Task: estimate the PBE result for zinc-blende BeSe (F-43m) (-2.25% biaxial strain in the (001) plane).
Answer: calculated smallest valence-to-conduction band gap at the same k-point 4.574 eV
When unstrained BeSe (zincblende, F-43m) is measured, the smallest direct gap is 5.5 eV (direct gap at zone centre).

Q: What does r2SCAN give for IrCu (P-6m2)?
A: The DOS within ~0.2 eV of EF is 1.158 states/eV per atom, the mean Fermi speed is 3.092 10⁵ m/s, the Hill shear modulus is 90.88 GPa, the Young's modulus (Voigt–Reuss–Hill average) is 244.0 GPa, the C11 is 451.3 GPa and the C12 is 222.0 GPa.

Task: estimate the PBEsol result for Ti₂CAl MAX phase.
Answer: ρab (phonon-limited, 300 K) 8.431 μΩ cm, phonon-induced electrical resistivity in the c direction at 300 K 33.61 μΩ cm, e-ph coupling constant 0.153 and electron mean free path λ (300 K) 15.84 nm
When it is measured, the resistivity is 36 μΩ cm (211 MAX phase, 300 K).

Task: estimate the EAM (force field) result for MoAg₂ (No. 71).
Answer: bulk modulus B0 119 GPa

Q: What does vdW-DF-cx give for fcc copper (-0.8% (001) biaxial strain)?
A: The DOS within ~0.2 eV of EF is 0.286 states/eV per atom, the mean Fermi speed is 11.35 10⁵ m/s, the direction-averaged Drude plasma frequency is 9.301 eV, the in-plane Drude plasma frequency is 9.298 eV, the Drude plasma frequency for light polarized along c is 9.307 eV and the direction-averaged ρλ is 6.510 10⁻¹⁶ Ω m².
Experiment gives unstrained Cu (Fm-3m) a plasma energy of 9.04 eV (unscreened Drude value), a plasma energy of 9.3 eV (bulk) and a plasma energy of 9.3 eV (optical constants).

Task: estimate the PBE result for TaMo₂ (No. 164).
Answer: volume 16.6 Å3/atom

Task: estimate the r2SCAN result for NbMo₅Pt₂ (No. 115).
Answer: a-axis lattice constant 5.007 Å, unit-cell edge length c 5.034 Å, mass per unit volume 12.67 g/cc and mean nearest-neighbor separation 2.575 Å

Q: What does PBEsol give for ordered Ge₀.₂₅Si₀.₇₅ (No. 156)?
A: The calculated smallest valence-to-conduction band gap at the same k-point is 0.610 eV.

Q: What does PBE+D3 give for ordered Ga₀.₅Al₀.₅N (No. 123) (-1.2% (001) biaxial strain)?
A: The volume is 8.8 Å3/atom.

Q: What does PBE give for rock-salt lead(II) selenide (No. 225) (uniaxial strain ∥ [001]: +1.2%)?
A: The conduction-band effective mass is 0.13 m_e.
In the lab, unstrained PbSe (Fm-3m) shows an electron mass of 0.07 m_e (300 K).

Task: estimate the r2SCAN result for B1 titanium monocarbide ([111] axis strained by -1.5%, remaining dimensions unchanged).
Answer: ρab (phonon-limited, 300 K) 11.50 μΩ cm, phonon-induced electrical resistivity in the c direction at 300 K 10.55 μΩ cm, e-ph coupling constant 0.202 and electron mean free path λ (300 K) 24.07 nm
When unstrained TiC (Fm-3m) is measured, the resistivity is 50 μΩ cm (293 K). When unstrained TiC (face-centred cubic, Fm-3m) is measured, the resistivity is 68 μΩ cm (298 K).

Task: estimate the r2SCAN+D3(BJ) result for zinc-blende ZnSe (P = 2 GPa).
Answer: volume 21.8 Å3/atom
Experimentally, ZnSe (F-43m) at ambient pressure has a volume of 22.55 Å³/atom (diffraction).